DFT results

SnNiCu2 (No. 31) | HSE06 | formation energy -0.1 eV/atom; vs experimental value: SnNiCu2 (alloy, Fm-3m): formation enthalpy -56.39 kJ/mol (298 K, tin solution drop calorimetry)
Al4In4SbAs7 (No. 17) | r²SCAN+rVV10 | formation energy -0.4 eV/atom